Calculated properties

## orthorhombic Cl2 Mo1 O2 in Pmc2_1, #26
rev-vdW-DF2 results
volume: 24 Å³/atom

## orthorhombic Nb1 Si8 V2 W1 in Pmmm, #47, Ti incorporated on the vanadium sublattice, on 1 of 4 sublattice sites
DFT (r2SCAN) results
density of states within about 0.4 eV of the Fermi level: 0.318 states/eV per atom

## tetragonal Pd4 Se1 in P-42_1c, #114
MACE-MPA-0 (machine-learned potential) results
volume: 16 Å³/atom

## tetragonal O8 Pb5 Sn1 in P4_22_12, #94
DFT (r2SCAN) results
formation energy: -1.4 eV/atom

## α-Ti (0001) surface in P6_3/mmc, #194, 9.3 Å thick layer
SCAN results
work function: 4.6 eV
expt.: work function = 4.45 eV ((0001) face)

## ScCd3 in P63/mmc, W substituting for Sc, 1 in 6
DFT (PBEsol) results
density of states within about 0.4 eV of the Fermi level: 0.542 states/eV per atom

## Ga5AlN6 in P31m, (10-10) surface, 14.4 Å film
PBE0@PBE results
electron affinity: 3.3 eV

## monoclinic As2 Ga1 In1 in Cm, #8
DFT (PBE) results
volume: 27 Å³/atom

## rhombohedral C1 Ge1 Si1 Sn1 in R3m, #160, neutral Sn-on-Si antisite defect, 28-site supercell
DFT (PBEsol) results
largest shift of a host atom: 0.223 Å

## tetragonal Bi1 Hf1 Pd1 (110) surface in I4mm, #107, 11.9 Å thick layer
r2SCAN+SOC results
work function: 3.9 eV

## rhombohedral S1 Sb2 Te2 in R3m, #160, neutral vacancy on the Sb sublattice (3-fold site), 35-site supercell
PBE+D3(BJ) results
calculated widest gap near the Fermi level: 0.556 eV
calculated gap between filled and empty levels: 0.000 eV

## CdI2-type PtSe2, 2D slab, 1L
r2SCAN+rVV10 results
remark: doubtful: it includes the strain energy of another functional's geometry
formation energy: -0.4 eV/atom

## Ga2TeSe in P3m1, sheet, 3 layers
HSE06@PBE results
remark: doubtful
ionization potential: 4.8 eV

## stishovite (SiO2) in P42/mnm, (001) surface, 6.7 Å film
PW91 results
electron affinity: 4.7 eV
expt.: SiO2 (amorphous): electron affinity = 0.9 eV (298 K)

## hexagonal Ir1 Ru1 (11-20) surface in P-6m2, #187, 6.8 Å thick layer
DFT (PBEsol) results
work function: 4.7 eV

## alpha-SnO in P4/nmm, sheet, 3 layers
PBE+D3(BJ) results
ionization potential: 4.3 eV
expt.: SnO (P4/nmm): ionisation energy = 4.65 eV (film, p-type, measured in air, photoelectron spectroscopy in air)